Computed values

Q: What does r²SCAN give for ZrVSb (I4/mmm)?
A: The volume is 20 Å³ per atom.

Task: estimate the r²SCAN result for PaPtIn (F-43m).
Answer: density 12.25 g/cm³ and cohesive energy 5.59 eV/atom

Task: estimate the HSE06 result for La$_{4}$O$_{5}$Te (P-3m1).
Answer: formation energy -3.3 eV per atom

Q: What does r²SCAN+rVV10 give for Cs2CuPdI5 (Pmm2)?
A: The electron effective mass is 0.34 electron masses.

Q: What does derived from a calculation of effective masses (r²SCAN on HSE06+D3's structure, without spin-orbit coupling) give for Zn$_{2}$P$_{2}$Se$_{6}$ (C2/m)?
A: The mean electron mass within the layers in r2SCAN is 0.22 mₑ.

Task: estimate the r²SCAN result for hexagonal HoGaO$_{3}$ (P6$_{3}$cm) (remark: 4f moments left out).
Answer: magnetic moment 0.0 μB per atom

Q: What does r²SCAN+rVV10 give for Cs2SnI6 (Fm-3m)?
A: The volume is 44 Å³ per atom.
When it is measured, the volume is 43.67 Å³/atom (293 K, diffraction).

Q: What does HSE06 give for Zn$_{2}$AlTaN$_{4}$ (I-4)?
A: The calculated band gap is 4.0 eV.